With HSE06@PBE, we obtain for chalcopyrite ZnGeP2 in I-42d (+1% uniaxial strain along [001]) a theoretical bandgap energy of 1.88 eV. In experiments on unstrained ZnGeP2 (I-42d), the band gap is 2.05 eV (experimental pseudodirect gap quoted from Landolt-Börnstein).

Calculations on ScIn3N4 in Pm with PBEsol yield a hole effective mass (harmonic mean over directions) of 0.321 mₑ.

With rev-vdW-DF2, we obtain for CrS2 in P-3m1 (+1.2% uniaxial strain along [1-100]) a theoretical bandgap energy of 0.00 eV.

Calculations on wurtzite BP (+0.5% biaxial strain in the (0001) plane) with PBE yield a theoretical E_g (direct) of 2.706 eV. Experiment gives BP (F-43m) a smallest direct gap of 4.25 eV (film, photo- and electroreflectance).

With MACE-MPA-0 (machine-learned potential), we obtain for ScZnAlC2 in P-4m2 a volume per atom of 13.5 Å^3/atom.

With PET-OMat-S (machine-learned potential), we obtain for RbPbF3 in Pm-3m (at 2 GPa) (remark: without LO-TO splitting) a highest Γ-point phonon frequency of 223 cm-1.

With PBEsol, we obtain for hexagonal WC in P-6m2 a lowest optical phonon frequency at Γ (imaginary shown as negative) of 591.4 cm-1.

Calculations on Cd2HgZnS4 in P3m1 with GW (G0W0 from PBE) yield a theoretical E_g (direct) of 1.206 eV.

With PBE, we obtain for GeHfO4 in P2_1/c a heat of formation of -2.51 eV/atom.

With r2SCAN, we obtain for an ultrathin sheet of SnSiS2Se2 (remark: doubtful) an E_vac − E_CBM of 5.73 eV.

With WC, we obtain for Bi2InGaO6 in P-6m2 (at 1.5 GPa) an electron effective mass of 0.38 mₑ.

Calculations on In3B5N8 in P3m1 with PBE+D3(BJ) yield a volume per atom of 11.4 Å^3/atom.

Calculations on TaNbC in P3m1 (-1% uniaxial strain along [1-100]) with PET-OMAD-S (machine-learned potential) yield an E(ε) − E(0) of 1.214 meV/atom and a longitudinal stress in uniaxial tension (+) or compression (−) of -2.660 GPa.

Calculations on ordered Cd0.5Hg0.5Se in P-4m2 (-3% biaxial strain in the (001) plane) with r2SCAN+rVV10 yield an E(ε) − E(0) of 6.585 meV/atom and an average in-plane normal stress (+ tensile, − compressive) of -1.217 GPa.

With MACE-MPA-0 (machine-learned potential), we obtain for SnO2 in P3_221 (on the lattice of TiO2) an isotropic shear modulus μ (Hill approximation) of 4.32 GPa, a Hill Young's modulus E_H of 10.54 GPa, an elastic stiffness c11 of 17.27 GPa, an elastic stiffness c12 of 5.33 GPa, an elastic stiffness c13 of -0.61 GPa and an elastic stiffness c33 of 15.10 GPa. As measured, unstrained SnO2 (P42/mnm) has a shear modulus of 101.8 GPa (single crystal, average of measured elastic constants) and a Young's modulus of 263 GPa (298 K).

Calculations on NaLaSn2O6 in Pmm2 with LAK (remark: doubtful: it includes the strain energy of another functional's geometry) yield a heat of formation of -2.44 eV/atom.

Calculations on Y3Sc2AlN6 in P3m1 (-3% biaxial strain in the (0001) plane) with MACE-MPA-0 (machine-learned potential) yield an E(ε) − E(0) of 31.16 meV/atom and an average in-plane normal stress (+ tensile, − compressive) of -13.70 GPa.

With rigid-ion Morse (force field), we obtain for ordered Sn0.5Ge0.5O2 in Cmmm (+2.25% shear strain between [100] and [001]) an E(ε) − E(0) of 3.566 meV/atom and a shearing stress of 4.775 GPa.

With PBE, we obtain for MnPt2Pd9 in P-3m1 (remark: doubtful) a density of states N(E) averaged over approximately E_F ± 0.4 eV of 1.248 states/eV per atom and a spin polarization P close to the Fermi level of 2.64 %.

With PET-MAD-S 1.6+D3(BJ) (machine-learned potential), we obtain for an ultrathin sheet of ordered In0.5Ga0.5Se (-0.75% biaxial strain in its plane) an E(ε) − E(0) of 0.980 meV/atom and an avg. in-plane σ_2D (tension > 0) of -0.656 N/m.

Calculations on BaCaMg4Bi4 in P2/m with rSCAN yield a volume per atom of 32.3 Å^3/atom.

Calculations on δ-WN with PBEsol yield an a of 2.845 Å, a c of 2.876 Å, a theoretical density of 16.30 g/cm3 and a mean nearest-neighbor separation of 2.183 Å. In the lab, it shows a = 2.893, c = 2.826 Å (delta, hexagonal) and a density of 15940 kg/m³ (hexagonal).

Calculations on TbNiAl4 in Cmcm with PBE yield a volume per atom of 17.3 Å^3/atom.

With PET-MAD-S 1.6 (machine-learned potential), we obtain for TaW7 in C2/m (-2.25% biaxial strain in the (001) plane) an E(ε) − E(0) of 20.62 meV/atom and an average in-plane normal stress (+ tensile, − compressive) of -9.329 GPa.